Calculated properties

[DSH] Ca4LuB3O10 (Cm), Si substituting for B (site 2 of 2), 1 in 6: calculated maximum bandgap in the neighbourhood of the Fermi energy = 4.434 eV, calculated energy gap between occupied and unoccupied states = 3.242 eV, total magnetic moment per cell = 1 Bohr magnetons, highest spin magnetic moment among all atomic sites = 0.108 Bohr magnetons
[hybrid DFT (HSE06)] NaCdSb (P4/nmm), Cu substituting for Cd, 1 in 8: calculated maximum bandgap in the neighbourhood of the Fermi energy = 0.746 eV, calculated energy gap between occupied and unoccupied states = 0.000 eV
[DFT (r2SCAN)] orthorhombic ordered Mg₀.₂₅Cd₀.₇₅Te (Amm2), S atom occupying a Te lattice site (next to 2 Cd and 2 Mg), on 1 of 16 sublattice sites: calculated maximum bandgap in the neighbourhood of the Fermi energy = 1.502 eV, calculated energy gap between occupied and unoccupied states = 1.502 eV
[HSE03] monoclinic Ag2 Hg1 S3 Se1 Sn1 (Cm): calculated maximum bandgap in the neighbourhood of the Fermi energy = 0.641 eV, calculated energy gap between occupied and unoccupied states = 0.641 eV
[revPBE0] M-yttrium orthotantalate, La atom occupying an Y lattice site, 12.5% La substitution: calculated maximum bandgap in the neighbourhood of the Fermi energy = 6.554 eV, calculated energy gap between occupied and unoccupied states = 6.554 eV; vs lab value: undoped YTaO4 (C2/c): band gap 5.0 eV (transmittance)
[hybrid DFT (HSE06)] triclinic Ag2 Cs2 S3 Se1 Zr1 (P1): calculated maximum bandgap in the neighbourhood of the Fermi energy = 2.924 eV, calculated energy gap between occupied and unoccupied states = 2.924 eV
[DFT (LDA)] trigonal Cd1 Te3 Zn2 (P3m1), I atom occupying a Te lattice site (site 1 of 6), on 1 of 18 sublattice sites: calculated maximum bandgap in the neighbourhood of the Fermi energy = 0.453 eV, calculated energy gap between occupied and unoccupied states = 0.000 eV
[DFT-PBEsol] monoclinic Bi2 O2 S3 Sr2 (C2/m), P atom occupying a S lattice site (10-fold site), on 1 of 9 sublattice sites: calculated maximum bandgap in the neighbourhood of the Fermi energy = 1.223 eV, calculated energy gap between occupied and unoccupied states = 0.000 eV
[DFT (r2SCAN)] tetragonal Be1 Cu2 Se4 Si1 (I4̄2m), As atom occupying a Se lattice site, on 1 of 16 sublattice sites: calculated maximum bandgap in the neighbourhood of the Fermi energy = 0.684 eV, calculated energy gap between occupied and unoccupied states = 0.000 eV
[HSEsol] Sc2Ni2BiSb (R3m): calculated maximum bandgap in the neighbourhood of the Fermi energy = 0.323 eV, calculated energy gap between occupied and unoccupied states = 0.323 eV
[r2SCAN0] stannite Cu2HgSiTe4 (I-42m): calculated maximum bandgap in the neighbourhood of the Fermi energy = 1.576 eV, calculated energy gap between occupied and unoccupied states = 1.576 eV
[HSE12] tetragonal Ag1 Ga2 Na1 S4 (I4̄), neutral Ga monovacancy (site 2 of 2), periodic cell with 32 atoms: calculated maximum bandgap in the neighbourhood of the Fermi energy = 2.346 eV, calculated energy gap between occupied and unoccupied states = 0.219 eV, total magnetic moment per cell = 3 Bohr magnetons, highest spin magnetic moment among all atomic sites = 0.300 Bohr magnetons